First-principles data

Mn<sub>2</sub>ZnGa (space group I4/mmm, tetragonal) by r2SCAN -> V/N 14.2 Å³ per atom
NbAg<sub>2</sub> (space group P6/mmm, hexagonal) by r2SCAN -> V/N 17.1 Å³ per atom
calcite-type ferric borate by r2SCAN -> V/N 8.9 Å³ per atom; vs measured: volume = 8.95 Å³/atom (diffraction)
delta-Ni<sub>2</sub>Al<sub>3</sub> by r2SCAN -> V/N 13.5 Å³ per atom
MnAl<sub>3</sub> (space group I4/mmm, tetragonal) by r2SCAN -> V/N 14.3 Å³ per atom
KLi<sub>2</sub>FeO<sub>3</sub> (space group Cmcm, orthorhombic) by r2SCAN -> V/N 12.0 Å³ per atom
TlAsO<sub>2</sub> (space group Pbcm, orthorhombic) by r2SCAN -> V/N 18.9 Å³ per atom
InTaSe<sub>2</sub> (space group P-6m2, hexagonal) by r2SCAN -> V/N 23.9 Å³ per atom